First-principles data

When C10H4Br4N2 (space group Cc) is calculated with r²SCAN+D3(BJ)-ATM, the mh* (harmonic average over directions) is 5.902 mₑ.
We ran r²SCAN+rVV10 on cubic RbCdF3 (space group Pm-3m) and found that its strong optical absorption onset E_onset at 10 μm⁻¹ is 6.068 eV, its reflectivity R(λ = 589 nm) is 4.238 %, its refractive index at a wavelength of 589 nm is 1.518, its 589 nm extinction coefficient is 0.000, its refractive index at a wavelength of 193 nm is 1.774 and its 193 nm extinction coefficient is 0.232.
We ran r2SCAN on GaLaO4Sr (space group I4mm) and found that its volume per atom is 13.3 Å^3/atom.
When F6InSbV (space group P3) (spins up-up-down) is calculated with PBEsol+SOC, the magnetic moment is 0.11 μB per atom.
We ran rVV10 on C9H4IN3S2 (space group P21/c) (remark: doubtful: it relaxed to a cell whose proportions differ from the given one's by over 8%) and found that its calculated band gap Eg is 1.31 eV.
We ran EAM (force field) on FeNiPd (space group P-6m2) (remark: without LO-TO splitting) and found that its highest-frequency Γ mode without LO–TO splitting is 266 1/cm.
We ran r²SCAN-L on AgTi (space group Pm-3m) and found that its ΔHf is 0.15 eV per atom. Experimentally, AgTi (P4/nmm) has a formation enthalpy of -3.199 kJ/mol, or -0.01658 eV/atom (powder, direct synthesis calorimetry).
When Al2CuPt3 (space group P3m1) is calculated with r2SCAN, the volume per atom is 14.5 Å^3/atom.
When Au2Mn (space group I4/mmm) is calculated with PBEsol, the magnetic moment is 1.32 μB per atom. Experiment gives Au2Mn (I4/mmm) a saturation moment per atom of 1.13 μB (tetragonal, in a saturating field, field-induced ferromagnetic state, fields up to 300 kOe, pulsed-field magnetization).
When AlAs7Ga2In5P (space group Pm) (-4.5% biaxial strain in the (100) plane) is calculated with r2SCAN, the calculated band gap Eg is 0.44 eV.
We ran r2SCAN on CdH10K6Zn (space group I-42m) (-1% biaxial strain in the (001) plane) and found that its cell length a is 7.453 Å, its lattice parameter c is 11.49 Å, its mass density is 2.199 g/cm^3, its average nearest-neighbor distance is 2.167 Å, its shortest center-to-vertex distance in the H coordination polyhedron is 1.651 Å and its longest H–X distance (X = first-shell neighbor) is 2.872 Å.
When Sc2Fe2CoAl (space group C2/m) (+2% biaxial strain in the (100) plane) is calculated with TM, the magnetic moment is 0.61 μB per atom.
We ran HSE06 on Co2FePd2 (space group I4mm) and found that its DOS near EF (about ±0.2 eV) is 0.283 states/eV per atom, its spin polarization P close to the Fermi level is -27.08 % and its maximum atom-resolved spin moment is 3.416 μB.
When AlCdCsP2 (space group C2/m) is calculated with PET-MAD-S 1.6 (machine-learned potential), the ΔHf is -0.52 eV per atom.
We ran r2SCAN on GaIn3Te4 (space group Pmmm) (-2.4% uniaxial strain along [010]) and found that its DOS near EF (about ±0.2 eV) is 0.412 states/eV per atom, its elastic strain energy is 4.224 meV atom⁻¹ and its applied uniaxial stress (σ > 0 for tension) is -1.978 GPa.
We ran MVS on HgK2SiTe4 (space group I-42m) (+1.5% uniaxial strain along [001], other dimensions held) and found that its CBM effective mass is 0.39 mₑ.
We ran LDA on Li4O5U (space group I4/m) and found that its calculated Eg (direct) is 2.149 eV.
When Al2Pd5Y (space group I4/mmm) is calculated with HSE06, the DOS near EF (about ±0.2 eV) is 0.201 states/eV per atom.
We ran r²SCAN+rVV10 on WVS4 (space group Cm) and found that its DOS near EF (about ±0.2 eV) is 0.435 states/eV per atom.
When V7Mo2 (space group C2/m) is calculated with WC, the DOS near EF (about ±0.2 eV) is 1.376 states/eV per atom.
When Li3O4U (space group P2/c) is calculated with HSE06 (remark: doubtful), the CBM effective mass is 6.28 mₑ.
When Ba2CoZnN (space group P4/mmm) is calculated with PBEsol, the DOS near EF (about ±0.2 eV) is 0.556 states/eV per atom, the Hill shear modulus is 29.73 GPa, the VRH Young's modulus is 76.63 GPa, the single-crystal elastic constant C11 is 104.7 GPa, the single-crystal elastic constant C12 is 22.13 GPa and the single-crystal elastic constant C13 is 21.21 GPa.
We ran SevenNet-0 (machine-learned potential) on AlBaCa2FO4 (space group I4/mcm) (remark: without LO-TO splitting) and found that its highest-frequency Γ mode without LO–TO splitting is 709 1/cm.
We ran HSE06 on Ag4Au3Sr2 (space group Fmmm) (+0.75% uniaxial strain along [001]) and found that its DOS near EF (about ±0.2 eV) is 0.299 states/eV per atom, its elastic strain energy is 0.341 meV atom⁻¹ and its applied uniaxial stress (σ > 0 for tension) is 0.533 GPa.
We ran rSCAN on BiCuSeTe (space group R-3m) and found that its CBM effective mass is 0.12 mₑ.
When I2KTl (space group R-3m) (at 6 GPa) is calculated with GLLB-SC, the CBM effective mass is 0.68 mₑ.
When As3Fe2Ti2Zr2 (space group Imm2) is calculated with HSE06, the magnetic moment is 0.59 μB per atom.
When Ag2CdSnTe4 (space group I-42m) (+2% uniaxial strain along [001]) is calculated with WC, the reflectivity R(λ = 589 nm) is 31.32 %, the refractive index at a wavelength of 589 nm is 3.287, the 589 nm extinction coefficient is 0.876, the refractive index at a wavelength of 193 nm is 1.231 and the 193 nm extinction coefficient is 1.964.
We ran PET-OMat-S (machine-learned potential) on Cr5CsSe8 (space group C2/m) and found that its volume per atom is 22.6 Å^3/atom.
We ran HSE06 on GeSiO3 (space group Pm-3m) and found that its calculated Eg (direct) is 3.514 eV and its median of the energy distribution of optical transitions is 7.749 eV.
When C7H8S (space group P21) (at 6 GPa) is calculated with HSE06+BSE, the ground-state direct-exciton binding energy is 0.670 eV and the n(589 nm) with excitonic effects is 2.055.
We ran r2SCAN on Ca2O4Sn (space group Pnma) and found that its CBM effective mass is 0.44 mₑ.